DFT results

We ran DFT-PBEsol on Cr3Fe3Ni2C2 (P-4m2) (-1.6% uniaxial strain along [110]) (remark: doubtful) and found that its magnetic moment is 0.58 μB per atom.
When TiTa₃O₈ (No. 10) is calculated with DFT-PBEsol, the magnetic moment is 0.06 μB per atom.
We ran AM05 on iron platinum (FePt) (No. 221) (remark: not the ground state) and found that its magnetic moment is 1.72 μB per atom. Experiment gives FePt (P4/mmm) a saturation moment per atom of 1.7 μB (magnetization).
When NdAuAl₄Ge₂ (No. 166) (-1% biaxial strain parallel to (101̄0)) is calculated with DFT-PBE, the magnetic moment is 0.44 μB per atom. Experimentally, unstrained NdAuAl4Ge2 (R-3m) has a saturation moment per atom of 0.1762 μB (single crystal, in a saturating field, along c, 1.8 K, magnetisation at 7 T).
When Cr₃CoAg₃O₈ (No. 12) is calculated with PBE+U, the magnetic moment is 0.13 μB per atom.
We ran DFT-PBE on Ti3Ag (Pm-3m) (remark: doubtful) and found that its magnetic moment is 0.23 μB per atom.
When wurtzite manganese mononitride (+2% biaxial strain parallel to (0001)) is calculated with DFT-PBEsol, the magnetic moment is 0.60 μB per atom.
We ran PW91 on TiAg (Pm-3m) and found that its magnetic moment is 0.51 μB per atom.
When FeCd₁₃ (No. 12) ([010] axis strained uniaxially by -3%) is calculated with DFT-PBEsol (remark: doubtful), the magnetic moment is 0.14 μB per atom.
When YLu₃Fe₄O₁₂ (No. 6) is calculated with DFT-r2SCAN, the magnetic moment is 0.00 μB per atom.
We ran rev-vdW-DF2 on MnTe2 (Pa-3) and found that its magnetic moment is 1.03 μB per atom.
When CdNiCl4 (C2/m) (+2.4% uniaxial strain along [010]) is calculated with PBE0, the magnetic moment is 0.33 μB per atom.
When Cu₂MnPbTe₄ (No. 121) (4 GPa) is calculated with DFT-PBE, the magnetic moment is 0.45 μB per atom.
We ran DFT-PBEsol on Na₄FeO₃ (No. 9) (+2% strain along the [001] axis, no transverse cell relaxation) and found that its magnetic moment is 0.50 μB per atom.
We ran DFT-PBE on bcc iron (No. 229) and found that its magnetic moment is 2.18 μB per atom. When it is measured, the saturation moment per atom is 2.221 μB (extrapolated to 0 K).
We ran DFT (LDA) on VSnS₄ (No. 164) ([11̄00] axis strained uniaxially by -1%) and found that its magnetic moment is 0.17 μB per atom.
When BaCoSO (Cmcm) (+2.25% uniaxial strain along [010]) is calculated with DFT (LDA), the magnetic moment is 0.69 μB per atom.
We ran DFT-HSE06 on rhombohedral bismuth ferrite (7.5 GPa) and found that its magnetic moment is 0.00 μB per atom. In the lab, BiFeO3 (perovskite) shows a saturation moment per atom of 0.01 μB (in a saturating field, 5 K, weak ferromagnetism of canted antiferromagnet, epitaxial film, SQUID magnetometry).
When half-Heusler NiMnSb (F-43m) (at 5 GPa) is calculated with DFT-PBEsol, the magnetic moment is 1.33 μB per atom. Experimentally, NiMnSb (C1b, F-43m) at ambient pressure has a saturation moment per atom of 1.3 μB.
We ran DFT-PBE on MnPd₂Sb (No. 225) (fixed MnNi₂Sb cell) and found that its magnetic moment is 0.96 μB per atom. Experimentally, unstrained MnPd2Sb (L2_1 Heusler, Fm-3m) has a saturation moment per atom of 1.1 μB.
We ran WC on B2 NiMn (No. 221) and found that its magnetic moment is 2.17 μB per atom.
We ran DFT-r2SCAN on CoPtNiAl (No. 47) and found that its magnetic moment is 0.53 μB per atom.
When a free-standing 2D crystal of HfVSe₄ (biaxially strained in plane by +1%) is calculated with DFT (LDA), the magnetic moment is 0.17 μB per atom.
We ran DFT (LDA) on Fe3Co (Cmmm) (+1.5% uniaxial strain along [001], other dimensions held) and found that its magnetic moment is 2.02 μB per atom. As measured, unstrained Fe3Co (phase not stated) has a saturation moment per atom of 2.5 μB (approximate peak value of Fe-Co alloys near this composition).
We ran PW91 on Co₂Pd (No. 187) and found that its magnetic moment is 1.26 μB per atom.
We ran DFT-PBE on Zr₄Co₂In₅ (No. 10) and found that its magnetic moment is 0.00 μB per atom.
When a free-standing 2D crystal of H₂FeO₂ (biaxially strained in plane by -1%) is calculated with DFT-HSE06, the magnetic moment is 0.80 μB per atom.
We ran DFT-PBEsol on CrHf₄NbN₆ (No. 164) ([0001] axis strained uniaxially by +2.4%) and found that its magnetic moment is 0.16 μB per atom.
When Zr₅Mn₅Si₆ (No. 157) is calculated with DFT-PBE, the magnetic moment is 0.54 μB per atom.
We ran PBE+U on K₂CrMnF₁₀ (No. 26) and found that its magnetic moment is 0.36 μB per atom.
When SrNi₃Mn₄O₁₂ (No. 204) is calculated with PBE+U, the magnetic moment is 0.90 μB per atom.
When strontium iron niobate (Sr₂FeNbO₆) (No. 123) (+4.5% biaxial strain parallel to (110)) is calculated with DFT-PBEsol, the magnetic moment is 0.41 μB per atom.